Computed values

Within Boltzmann equation in the hybrid HSE06, with K's mass set to 156, K2HfO3 (P6_3/mcm, No. 193) (temperature: 300, mass of: K, mass: 156.0) is found to have a mean lattice thermal conductivity at 300 K by the Boltzmann equation in HSE06, with one element's mass changed of 3.36 W/(m K), a lattice thermal conductivity in its best direction at 300 K by the Boltzmann equation in HSE06, with one element's mass changed of 3.84 W/(m K), a lattice thermal conductivity in its worst direction at 300 K by the Boltzmann equation in HSE06, with one element's mass changed of 2.38 W/(m K), a ratio of the best direction's lattice thermal conductivity to the worst's at 300 K by the Boltzmann equation in HSE06, with one element's mass changed of 1.61, a mean lattice thermal conductivity with one isotope of each element at 300 K by the Boltzmann equation in HSE06, with one element's mass changed of 3.39 W/(m K) and a mean width of the phonons, as a share of their frequency, at 300 K by the Boltzmann equation in HSE06, with one element's mass changed of 2.24 %.
Within r2SCAN with the gap of HSE06, with independent particles, CaMg3Si4O12 (C2, No. 5) is found to have a highest principal long-wave refractive index of 1.64 and an energy of the single oscillator that stands for its dispersion of 13.8 eV.
YAgSn (P6_3mc, No. 186) was studied in DFT-PBEsol, where its phonon-limited resistivity at 300 K along the best direction equals 20.94 μΩ cm, its ratio of the highest to the lowest resistivity by direction equals 2.79, its phonon-limited resistivity at 77 K by Ziman's formula equals 4.93 μΩ cm, its rise of the phonon-limited resistivity with temperature at 300 K equals 0.351 % per K, its Drude lifetime of the electrons at 300 K equals 43.5 fs and its plasma energy in PBEsol equals 2.05 eV.
Within DFT-r2SCAN, the (131) surface of PrCu4Al (Cmmm) is found to have a surface energy of 1.43 J/m².
orthorhombic Ba2SiO4 (Pnma) was studied in DFT-r2SCAN, where its volume equals 16.0 Å³ per atom. Experimentally, it has a volume of 15.84 Å³/atom (diffraction).
TlCr(SO4)2 (C2/m, No. 12) was studied in r2SCAN+U (remark: without LO-TO splitting), where its highest zone-center phonon frequency equals 1270 cm⁻¹.
Within DFT-HSE06, low-pressure Mg3BN3 is found to have a volume of 12.4 Å³ per atom. Measurements on it find a volume of 12.46 Å³/atom (diffraction).
orthorhombic Sr2Si was studied in DFT-r2SCAN, where its density equals 3.37 g/cm³, its energy above competing phases equals -35 meV/atom and its cohesive energy equals 3.22 eV/atom.
Within r2SCAN+rVV10, the (101) surface of CaCdZn2Se4 (I-4) is found to have a surface energy of 0.63 J/m².
Within r2SCAN+U, TlV4O8 (Cm, No. 8) is found to have a formation energy of -2.32 eV per atom.
Within DFT-r2SCAN, UIr2Si2 (I4/mmm, No. 139) is found to have a shear modulus of 120 GPa and a Young's modulus of 296 GPa.
Within DFT-r2SCAN, PrPtAl (P-62m, No. 189) (remark: 4f moments left out) is found to have a net magnetic moment of 0.00 μB per atom.
Within DFT-HSE06, Sr2CuGaO3S (P4/nmm, No. 129) is found to have a calculated least direct gap of 2.05 eV, a density of 5.49 g/cm³ and an energy above competing phases of 18 meV/atom. In the lab, it shows a band gap of 2.43 eV (powder, diffuse reflectance).
As2Te2Se (R-3m, No. 166) was studied in r2SCAN+rVV10, where its bulk modulus equals 36 GPa.
Within a fit to the RPA's screening (on r2SCAN's bands), LuInO3 (R-3, No. 148) is found to have an inverse range of the screening of 1.45 Å⁻¹.
GaAlSb2 (I-42d) (temperature: 900, bands: hse06, carriers: electrons, doping: 19) was studied in perturbation theory (r2SCAN), where its electronic permittivity, as AMSET was given it equals 12.3.